DFT results

Nb5Ni (Cmmm); PET-OMat-S (machine-learned potential); volume: 17.1 Å³ per atom [measured: Nb5Ni (Fd-3m): volume 16.44 Å³/atom (diffraction)]
Pb2SSe (I41/amd), (110) surface, 8.5 Å film; HSEsol (remark: doubtful: it includes the strain energy of another functional's geometry); surface energy: 0.32 J/m²
MnAu14Ge (Amm2), neutral Au vacancy (site 4 of 7), 32-atom cell, from the pure elements; PET-OMat-S (machine-learned potential); defect formation energy: 0.14 eV
Ni3Sb (100) (I4/mmm), t_film = 5.5 Å; LDA; density of states within about 0.2 eV of the Fermi level: 1.393 states/eV per atom
AgCo2NiF8, (010) surface slab, slab thickness of about 10 Å, surface indexed in the ordered cell; HISS (remark: not the ground state); electron affinity: 7.07 eV
Ti3TaNb (110) (C2/m), t_film = 6.4 Å; BEEF-vdW; density of states within about 0.2 eV of the Fermi level: 1.636 states/eV per atom
PtPb3Bi (P42/mnm), neutral V_Pb (4-fold site), 40-atom supercell, elemental reference states; PET-OMAD-S (machine-learned potential); defect formation energy: 1.08 eV
ordered Sb2S0.5Te2.5, neutral S_Sb (site 3 of 4) in a sheet, 20-atom supercell; HSE06 (remark: doubtful); work function: 5.15 eV
SnPt3SSe7 (P3m1); GFN1-xTB (tight binding); density of states within about 0.4 eV of the Fermi level: 0.436 states/eV per atom
Ti3CoPd2 (101) (P4/mmm), t_film = 10.8 Å; r2SCAN (remark: doubtful); surface energy: 2.09 J/m²
MgV2O2F6 (C2), neutral O_i, 33-atom supercell; HSE06; computed gap between filled and empty levels: 3.030 eV; net spin moment of the cell: 6 μB; largest spin moment on one atom: 0.919 μB
Fr2SnI4 (001) (I4/mmm), t_film = 9.6 Å; PBEsol; ionization potential: 4.08 eV